HfNb2WC3 (R3m) (at 3 GPa) was studied in r2SCAN meta-GGA, where its V/N equals 12.3 A^3/atom. Within DFT (PBEsol), Nb₄AlC₂ (No. 166) is found to have a V/N of 14.2 A^3/atom. Within HSE06 hybrid DFT, SnZn₄S₃Se₂ (No. 44) is found to have a V/N of 23.5 A^3/atom. ordered Zr₀.₅Ti₀.₅PdSi₂ (No. 6) (ε_biax = +1.5% in the (001) plane) was studied in DFT (PBEsol), where its V/N equals 15.3 A^3/atom. Within MACE-MPA-0 (machine-learned potential), Nb₄O₅ (No. 87) is found to have a V/N of 11.3 A^3/atom. In experiments on Nb4O5 (P42/nmc), the volume is 11.83 Å³/atom (diffraction). Within HSE06 hybrid DFT, EuMg₅ (No. 216) is found to have a V/N of 27.0 A^3/atom. As measured, EuMg5 (P63/mmc) has a volume of 28.07 Å³/atom (diffraction). Within SevenNet-l3i5 (machine-learned potential), AuPbTeF (No. 129) is found to have a V/N of 23.0 A^3/atom. Within DFT (PBEsol), Pb₂Cd₃SnS₆ (No. 156) is found to have a V/N of 22.2 A^3/atom. NbW2Pt2Al4 (C222) (at 8 GPa) was studied in r2SCAN meta-GGA, where its V/N equals 15.0 A^3/atom. MnPtSeS₃ (No. 8) was studied in rev-vdW-DF2, where its V/N equals 18.4 A^3/atom. Within DFT (PBEsol), Y₂Cu₂Cd (No. 71) is found to have a V/N of 20.3 A^3/atom. Tl₂SnF₂Cl₄ (No. 12) (ε_biax = +1% in the (001) plane) was studied in r2SCAN+rVV10, where its V/N equals 24.4 A^3/atom.